[r2SCAN0] scheelite-type CaMoO4 (I41/a), +3% uniaxial strain along [110], other dimensions held: calculated minimum direct band gap = 6.102 eV; vs experiment: unstrained CaMoO4 (I41/a): band gap 3.87 eV (powder, optical band gap)
[r2SCAN] SrCu2O2 (I41/amd, tetragonal), -1% axial strain in the [001] direction: cell volume per atom = 14.6 Å³/atom
[PBEsol] Tl2CdZnF6 (P4/mmm, tetragonal), at 4 gigapascals: lowest optical phonon frequency at Γ (imaginary shown as negative) = -46.76 cm-1, average high-frequency dielectric constant = 3.478, long-wavelength refractive index n_∞ averaged over polarisation directions = 1.865, optical birefringence (extraordinary minus ordinary) = 0.004
[PET-OMat-S+D3(BJ) (machine-learned potential)] MgZnSSe (R3m, rhombohedral), under biaxial strain of -1.6% in the (10-10) plane: cell volume per atom = 22.1 Å³/atom
[HISS] Mg5Cd3C4 (P-43m): calculated E_gap = 1.21 eV
[rVV10] Sn2S3Se (P-3m1, trigonal): cell volume per atom = 24.5 Å³/atom
[LDA] V2Mn (I4/mmm, tetragonal), under biaxial strain of -1% in the (110) plane: average DOS within approximately ±0.2 eV of the Fermi level = 0.466 states/eV per atom, mean carrier speed at the Fermi energy = 5.573 10⁵ m/s, strain energy E_s = 2.784 meV/atom, mean biaxial stress (tension positive) = -4.033 GPa
[r2SCAN] KInS (P21/m, monoclinic): shortest In–neighbor distance in the first coordination shell = 2.635 Å, longest In–X distance (X = first-shell neighbor) = 2.896 Å
[PET-OMat-S (machine-learned potential)] KTlInBr3 (Imm2): mixing energy relative to KTl2Br3 and KIn2Br3 in the Immm structure = -0.027 meV/atom
[MACE-MPA-0 (machine-learned potential)] CaNb2Ir2 (I4/mmm): cell volume per atom = 20.7 Å³/atom
[PET-OMat-S (machine-learned potential)] Cu2STe (P-4m2, tetragonal): formation energy = -0.13 eV/atom
[PBEsol] MgGa5 (P-62m, hexagonal): cell volume per atom = 18.1 Å³/atom
[PBEsol] SrAl2Se4 (I422), on the lattice of CaAl2Se4: calculated minimum direct band gap = 2.957 eV
[PBEsol] Cs2Rb2BeAsP (R3m), +2.25% biaxial strain in the (0001) plane: cell volume per atom = 39.5 Å³/atom
[r2SCAN+rVV10] Ir4PdPt3 (I4/mmm, tetragonal): average DOS within approximately ±0.2 eV of the Fermi level = 1.265 states/eV per atom
[r2SCAN+D3(BJ)] Hg3GeO4 (P1, triclinic) (remark: without LO-TO splitting): top zone-centre optical mode = 797 cm-1
[rVV10] Hf3AuAl3Si2 (P-62m, hexagonal): average DOS within approximately ±0.2 eV of the Fermi level = 0.545 states/eV per atom
[PBEsol] Hf2IrAg (P4/mmm, tetragonal): bulk modulus B_0 = 178 GPa
[mBEEF] Al3NAs2 (I-4m2, tetragonal), +1.5% [110] uniaxial strain, lateral dimensions fixed: strain energy E_s = 2.076 meV/atom, σ (uniaxial, tension positive) = 2.627 GPa
[r2SCAN+rVV10] D1a WNi4: calculated E_gap = 0.00 eV
[LDA] Pb2Sn2SeS2Te (Pmmm): highest zone-center phonon frequency of the computed cell = 212.4 cm-1
[r2SCAN] Mg2Zn3Se4Te (R3m, rhombohedral), -3.6% [1-100] uniaxial strain, lateral dimensions fixed (remark: without LO-TO splitting): top zone-centre optical mode = 354 cm-1
[PBEsol] NaO2F2 (C2/m, monoclinic): formation energy = -1.09 eV/atom
[PBEsol] ZrWSn2Se6S2 (C2/m) (remark: doubtful: the cell and its end members may not have kept one structure): mixing energy relative to ZrWSn2S8 and ZrWSn2Se8 in the C2/m structure = 4.524 meV/atom
[WC] Cu3Ag (P-6m2, hexagonal): Debye temperature Θ_D from the average sound velocity = 309.9 K
[LDA] Sr2BeSb2 (Cmc21, orthorhombic) (remark: doubtful: it includes the strain energy of another functional's geometry): formation energy = -0.71 eV/atom
[SCAN+rVV10] Al2Ga2P3As (P3m1): formation energy = -0.54 eV/atom
[r2SCAN+rVV10] CuZr3N (Pmmm, orthorhombic): cell volume per atom = 17.0 Å³/atom
[r2SCAN] Pt2Cl5F3 (Cm, monoclinic): electron band mass = 0.76 m_0
[GW (G0W0 from r2SCAN)] BaMg2O3 (Immm, orthorhombic), at 12 gigapascals: calculated E_gap = 5.10 eV
[LDA] Al2PN (P4/mmm, tetragonal): cell volume per atom = 12.1 Å³/atom
[WC] ScCuIn (P63/mmc, hexagonal): average DOS within approximately ±0.2 eV of the Fermi level = 0.777 states/eV per atom